crystal, space group, case, theory, result, expt.
La₂YAlO₆, "I4/m, tetragonal", -, PBEsol, computed smallest direct gap 3.404 eV, -
YOF, "R3̄m, rhombohedral", on the lattice of BiOF, DD-r2SCANH, computed smallest direct gap 7.763 eV, -
Mo3S2Se4, Cm, +2.25% biaxial strain in the (001) plane, HSE06+D3(BJ), computed smallest direct gap 1.898 eV, -
Y₂TaNbO₈, "P2, monoclinic", -, OFR2, computed smallest direct gap 3.856 eV, -
OI-HfO₂, -, +4.5% shear strain between [001] and [010], GLLB-SC, computed smallest direct gap 7.483 eV, unstrained HfO2 (phase not stated): smallest direct gap 5.9 eV
SiSn, "P3m1, trigonal", -, GW (G₀W₀@r2SCAN), computed smallest direct gap 0.969 eV, -
AgBGeSe₄, "I4̄, tetragonal", -, DD-RSH-CAM, computed smallest direct gap 2.642 eV; median energy of the optical transitions 5.742 eV, -
Pb₅HgS₃Te₃, "P3m1, trigonal", -, GW (G₀W₀@r2SCAN), computed smallest direct gap 1.073 eV; median energy of the optical transitions 2.651 eV, -
cubic CaTiO₃, -, -, r2SCAN+rVV10, computed smallest direct gap 2.770 eV, "CaTiO3 (orthorhombic perovskite, Pnma): smallest direct gap 3.5 eV (Gamma-Gamma, approximate)"
Na₂CaHfTe₄, "P2/m, monoclinic", +2% biaxial strain in the (010) plane, r2SCAN, computed smallest direct gap 0.479 eV, -
SrSnZr₂O₆, "R3, rhombohedral", at 4 GPa, HSE06, computed smallest direct gap 4.037 eV, -
double perovskite Ba2ScTaO6, Fm-3m, -, r2SCAN, computed smallest direct gap 3.611 eV, "band gap 4.66 eV (powder, diffuse reflectance)"